Computed values

In the lab, PbS (Fm-3m) shows a C44 of 23 GPa (300 K). Calculations on galena (PbS) in Fm$\bar{3}$m with revPBE+D3 yield an elastic constant C33 of 149 GPa, an elastic constant C44 of 18.1 GPa and an elastic constant C66 of 18.1 GPa. In the lab, NbO2 (I41/a) shows a C33 of 388 GPa (low-temperature phase (distorted rutile), single crystal, low temperature), a C44 of 94 GPa (low-temperature phase (distorted rutile), at low temperature) and a C66 of 57 GPa (single crystal, 293 K). With revTPSS, we obtain for distorted-rutile NbO$_{2}$ in I4$_{1}$/a an elastic constant C33 of 377 GPa, an elastic constant C44 of 82.4 GPa and an elastic constant C66 of 48.3 GPa. Calculations on alpha-BeH$_{2}$ in Ibam with revPBE yield an elastic constant C33 of 81.4 GPa, an elastic constant C44 of 29.5 GPa and an elastic constant C66 of 20.2 GPa. In the lab, PbMg2 (Fm-3m) shows a C44 of 30.9 GPa. Calculations on antifluorite PbMg$_{2}$ with optB86b-vdW yield an elastic constant C33 of 64.8 GPa, an elastic constant C44 of 28.5 GPa and an elastic constant C66 of 28.5 GPa. Measurements on Sn (Fd-3m) find a C44 of 36 GPa (gray tin (α), single crystal). Calculations on alpha-Sn with revPBE+D3 yield an elastic constant C33 of 59.5 GPa, an elastic constant C44 of 28.4 GPa and an elastic constant C66 of 28.4 GPa. Calculations on ReB4 in P63/mmc with BEEF-vdW yield an elastic constant C33 of 996 GPa, an elastic constant C44 of 170 GPa and an elastic constant C66 of 222 GPa. In experiments on GeO2 (P42/mnm), the C33 is 599.4 GPa (rutile structure, 298 K), the C44 is 161.5 GPa (rutile structure, 298 K) and the C66 is 258.4 GPa (rutile structure, 298 K). With revTPSS, we obtain for tetragonal GeO$_{2}$ an elastic constant C33 of 543 GPa, an elastic constant C44 of 146 GPa and an elastic constant C66 of 249 GPa. As measured, NaBr (Fm-3m) has a C44 of 9.9 GPa (NaCl structure, single crystal, 298 K, adiabatic, ultrasonic). Calculations on B1 NaBr with HSE yield an elastic constant C33 of 40.9 GPa, an elastic constant C44 of 10.3 GPa and an elastic constant C66 of 10.3 GPa.